Calculated properties

Task: estimate the r²SCAN result for YAuGa5 (space group P4/mmm, #123).
Answer: ρ × λ (worst axis) 21.0 ×10⁻¹⁶ Ω m²

Task: estimate the r2SCAN shifted to the HSE06 gap result for La2TaON3 (space group Immm, #71).
Answer: computed absorption onset energy minus bandgap 0.65 eV, photon energy at which the direct absorption coefficient reaches 10 μm⁻¹ 2.63 eV, linear absorption coefficient (direct transitions, 589 nm) 4.0 per μm and theoretical maximum power conversion efficiency of a 0.5 μm thick solar cell from direct absorption 17.9 %

Q: What does r2SCAN+U give for Rb2CuCo3F12 (space group P-1)?
A: The average Bader volume per Rb atom is 29.8 Å³, the average Bader volume per Cu atom is 8.7 Å³, the average Bader volume per Co atom is 7.8 Å³ and the average Bader volume per F atom is 14.7 Å³.

Q: What does r²SCAN give for Ag4B9Se9 (space group P-1, #2)?
A: The average Bader volume per Ag atom is 23.6 Å³, the average Bader volume per B atom is 7.2 Å³ and the average Bader volume per Se atom is 31.3 Å³.

Q: What does r2SCAN shifted to the HSE06 gap give for Nd3UO6Cl3 (space group P6_3/m, #176) (remark: 4f levels left out)?
A: The photon energy at which the direct absorption coefficient reaches 1 μm⁻¹ is 3.30 eV, the computed absorption onset energy minus bandgap is 0.31 eV, the photon energy at which the direct absorption coefficient reaches 10 μm⁻¹ is 4.30 eV, the linear absorption coefficient (direct transitions, 589 nm) is 0.00 per μm and the theoretical maximum power conversion efficiency of a 0.5 μm thick solar cell from direct absorption is 2.1 %.

Task: estimate the r²SCAN result for C14 Laves phase HoRe2.
Answer: ρ × λ (worst axis) 14.7 ×10⁻¹⁶ Ω m²

Task: estimate the r²SCAN result for Ti3AlN (space group C2/m, #12).
Answer: average interband ε₂ between 800 and 2500 nm 38

Task: estimate the r2SCAN+U+rVV10 result for CdMn2SnCl8 (space group P2/m).
Answer: net magnetization 0.00 μ_B/atom

Task: estimate the r²SCAN result for delta-lithium aluminium oxide.
Answer: CBM effective mass 0.47 m_e

Q: What does r²SCAN give for CaAgZn (space group Pnma, #62)?
A: The CIELAB lightness is 88, the CIELAB a* is -2, the b* value is 1 and the CIELAB chroma C* is 2.

Task: estimate the r²SCAN result for Sr3RhZn (space group Pmmn, #59).
Answer: computed band gap 0.00 eV

Task: estimate the r2SCAN+rVV10 result for Rb3BP2 (space group C2/c, #15).
Answer: atomic volume 31.8 Å³/atom
Measurements on Rb3BP2 (C2/c) find a volume of 32.33 Å³/atom (diffraction).

Task: estimate the r²SCAN result for Ti2V2Ru (space group I4/mmm, #139) (remark: With all its spins parallel, the crystal lies 59 meV per spin above this order in r2SCAN, which is far less than in the model. So its spins don't follow the model, and none of these values can be relied on).
Answer: mean local plus induced spin moment per V atom 1.73 Bohr magnetons

Task: estimate the r²SCAN result for Cu10ZnFe4Sn5S20 (space group I-42m, #121).
Answer: atomic volume 19.7 Å³/atom

Q: What does r²SCAN give for ScMg3Cu4 (space group P4/mmm)?
A: The imaginary dielectric function ε_2 (interband only) at 0.5 eV is 86, the imaginary dielectric function ε_2 (interband only) at 0.75 eV is 61, the imaginary dielectric function ε_2 (interband only) at 1 eV is 29, the imaginary dielectric function ε_2 (interband only) at 1.25 eV is 17, the imaginary dielectric function ε_2 (interband only) at 1.5 eV is 14 and the imaginary dielectric function ε_2 (interband only) at 2 eV is 14.

Q: What does r²SCAN give for Sc5Mg6Zr (space group Cmmm, #65)?
A: The N(E_F) is 0.88 per eV per atom.

Q: What does r²SCAN give for LaScZn2In2 (space group P3m1)?
A: The real part of the dielectric function at 633 nm is -3.0 and the imaginary part of the dielectric constant at a wavelength of 633 nm is 21.

Q: What does r2SCAN+U give for CaPbCoF6 (space group P-31c, #163)?
A: The hole effective mass m_h* in the (001) plane is 13 m_e and the m_h* (∥ c) is 30 m_e.

Q: What does r²SCAN give for Ni7GaSb2 (space group I4/mmm, #139)?
A: The n(Sb 5s) per atom summed over filled states is 1.6, the occupied Sb 5s band center relative to the Fermi level is -10.35 eV, the n(Sb 5p) per atom summed over filled states is 3.6 and the occupied Sb 5p band center relative to the Fermi level is -4.23 eV.

Task: estimate the r²SCAN result for WMn2B (space group Cmcm, #63).
Answer: average Bader volume per W atom 14.5 Å³, average Bader volume per Mn atom 10.0 Å³ and average Bader volume per B atom 8.9 Å³

Q: What does r²SCAN give for SrEuSi2N4 (space group I-4, #82)?
A: The J_s is 0.78 T.

Q: What does HSE give for CsRb2CuO2 (space group I4/mmm)?
A: The computed smallest direct band-gap energy E_g,dir is 2.84 eV and the computed band gap with SOC is 2.82 eV.

Task: estimate the r²SCAN result for Sc2TiSnN (space group P4/mmm, #123).
Answer: imaginary dielectric function ε_2 (interband only) at 0.5 eV 54, imaginary dielectric function ε_2 (interband only) at 0.75 eV 33, imaginary dielectric function ε_2 (interband only) at 1 eV 25, imaginary dielectric function ε_2 (interband only) at 1.25 eV 23, imaginary dielectric function ε_2 (interband only) at 1.5 eV 19 and imaginary dielectric function ε_2 (interband only) at 2 eV 13

Q: What does r2SCAN+U give for Co2MnTi3(PO4)6 (space group P1, #1)?
A: The n(Co 3d) per atom summed over filled states is 7.1, the Co 3d-band center vs. VBM (occupied states) is -4.35 eV, the n(Mn 3d) per atom summed over filled states is 5.2, the Mn 3d-band center vs. VBM (occupied states) is -1.73 eV, the n(Ti 3d) per atom summed over filled states is 1.9 and the Ti 3d-band center vs. VBM (occupied states) is -5.97 eV.

Task: estimate the r2SCAN+rVV10 shifted to the HSE06 gap result for CH4BaN6O4 (space group P-1, #2).
Answer: photon energy at which the direct absorption coefficient reaches 1 μm⁻¹ 4.29 eV, computed absorption onset energy minus bandgap 0.02 eV, photon energy at which the direct absorption coefficient reaches 10 μm⁻¹ 4.38 eV, linear absorption coefficient (direct transitions, 589 nm) 0.00 per μm and theoretical maximum power conversion efficiency of a 0.5 μm thick solar cell from direct absorption 0.0 %

Task: estimate the r2SCAN+rVV10 result for La4Se7S (space group P1, #1).
Answer: G 38.9 GPa, Young's modulus E 98.4 GPa, lateral contraction ratio ν 0.26, theoretical density 6.18 g/cm^3, bulk modulus 69.4 GPa and universal anisotropic index 0.26

Q: What does r²SCAN give for Ba2Mg16Ag (space group R3m, #160)?
A: The N(E_F) is 0.52 per eV per atom.

Task: estimate the r²SCAN result for SrNi2Zn (space group R3m).
Answer: imaginary dielectric function ε_2 (interband only) at 3 eV 9.1 and imaginary dielectric function ε_2 (interband only) at 5 eV 2.6

Q: What does r²SCAN give for LaZnAl (space group Ima2)?
A: The average La Bader charge is 1.26 e, the average Zn Bader charge is -0.78 e and the average Al Bader charge is -0.48 e.

Task: estimate the r²SCAN result for K2Zr(AsO4)2 (space group P-3, #147).
Answer: ΔE_hull 0.0 meV atom⁻¹, energy of cohesion 4.94 eV per atom and theoretical density 3.30 g/cm^3

Q: What does r2SCAN shifted to the HSE06 gap + SOC give for CsLiZnPo2 (space group I-4m2, #119)?
A: The computed absorption onset energy minus bandgap is 0.09 eV, the photon energy at which the direct absorption coefficient reaches 10 μm⁻¹ is 2.03 eV, the linear absorption coefficient (direct transitions, 589 nm) is 12 per μm and the theoretical maximum power conversion efficiency of a 0.5 μm thick solar cell from direct absorption is 25.3 %.

Task: estimate the r²SCAN result for HfFe4Ir (space group F-43m, #216).
Answer: J_s 1.51 T and spin polarization at E_F -45 %